Calculated properties

antifluorite Li2O, +0.8% (110) biaxial strain
functional: PBEsol
cell volume per atom: 8.1 Å3/atom
measured: unstrained Li2O (Fm-3m): volume = 8.22 Å³/atom (diffraction)

AlAs (P42/mnm)
functional: GFN1-xTB (tight binding)
cell volume per atom: 23.0 Å3/atom
measured: AlAs (F-43m): volume = 22.67 Å³/atom (diffraction)

Al6P5Sb (P3m1, trigonal)
functional: TPSS
remark: doubtful: the gap is so narrow that the bands may be inverted
harmonic mean of the directional hole effective masses: 0.285 mₑ

SiO2 (Ibam, orthorhombic), under 6 GPa
functional: HSE06+D3(BJ)
cell volume per atom: 10.6 Å3/atom
measured: SiO2 (P3121) at ambient pressure: volume = 12.58 Å³/atom (diffraction)

Bi4P2S3 (P-3m1, trigonal)
functional: TM
calculated lowest direct bandgap: 0.880 eV

ordered InAs0.25Sb0.75 (P3m1, trigonal)
functional: HSE06
electronic density of states near the Fermi level (within about 0.2 eV): 0.022 states/eV per atom

InAgPdPt (Pmmm, orthorhombic)
functional: vdW-DF2
cell volume per atom: 19.1 Å3/atom

Na2MgHgF6 (R3), +1% uniaxial strain along [1-100], other dimensions held
functional: G0W0+BSE
electron–hole binding energy of the lowest direct excitonic state: 1.797 eV
E_opt (first bright exciton): 4.929 eV
refractive index n at 589 nm with electron-hole interaction: 1.523

Ag3RbTe2 (P-3m1, trigonal), +1.6% (0001) biaxial strain
functional: LDA
remark: doubtful: it relaxed to a cell whose proportions differ from the given one's by over 8%
strain-induced change in total energy: 1.243 meV/atom
mean biaxial stress (tension positive): 0.388 GPa

Ti3WRu4 (Pmmm)
functional: r2SCAN+SOC
cell volume per atom: 14.5 Å3/atom

MgZnSc4O8 (R3m), on the lattice of MgZnGa4O8
functional: PBEsol
calculated lowest direct bandgap: 3.817 eV

Cu2CdSiS4 (I-42m)
functional: PBEsol
bulk modulus B_0: 86 GPa

SnCuHf2 (P4/mmm, tetragonal)
functional: PBEsol
bulk resistivity × MFP, directional mean: 10.70 10⁻¹⁶ Ω m²
resistivity–mean free path product in the basal plane: 9.752 10⁻¹⁶ Ω m²
ρ_0λ along c: 13.28 10⁻¹⁶ Ω m²
Voigt-Reuss-Hill Poisson ratio ν_VRH: 0.330
longitudinal wave velocity of the polycrystalline aggregate: 3.952 km/s
transverse sound velocity v_t of the polycrystalline aggregate: 1.991 km/s

ordered Ba1.5Ca0.5SnBi (Fmmm, orthorhombic)
functional: r2SCAN
cell volume per atom: 36.0 Å3/atom

IrNaF6 (R-3, rhombohedral), -1.5% [1-100] uniaxial strain
functional: PBEsol
remark: without LO-TO splitting
ω_max(Γ): 659 cm⁻¹

SrHe2TiF6 (Fm-3m, cubic)
functional: r2SCAN0
calculated lowest direct bandgap: 8.337 eV

high-pressure clinoenstatite (MgSiO3) (C2/c), -2.25% biaxial strain in the (001) plane, other dimensions held
functional: HSE06
lowest Γ-point phonon frequency excluding acoustic modes (imaginary reported as negative): 168.7 cm⁻¹

InAuMg (F-43m, cubic)
functional: MS2
electronic density of states near the Fermi level (within about 0.2 eV): 0.385 states/eV per atom
Fermi velocity averaged over the Fermi surface: 11.01 10⁵ m/s

SrO2 (C2/c, monoclinic), -1.5% (001) biaxial strain
functional: r2SCAN
cell volume per atom: 14.8 Å3/atom
measured: unstrained SrO2 (I4/mmm): volume = 13.76 Å³/atom (diffraction)

Bi2O2Te (I4/mmm, tetragonal)
functional: MACE-MPA-0 (machine-learned potential)
cell volume per atom: 20.6 Å3/atom

SnGaMg5 (P4/mmm, tetragonal)
functional: AM05
electronic density of states near the Fermi level (within about 0.2 eV): 0.304 states/eV per atom

delafossite FeCuO2 (R-3m, rhombohedral)
functional: HSE06
maximum local spin moment: 4.181 Bohr magnetons
measured: ordered moment = 4.4 μB (for Fe, by neutron diffraction)

TiW3 (Ama2, orthorhombic)
functional: r2SCAN
λ: 0.887
electron mean free path at 300 K: 1.788 nm

ordered LuHf0.5Zr0.5NO2 (C2, monoclinic)
functional: MS1
harmonic mean of the directional hole effective masses: 1.012 mₑ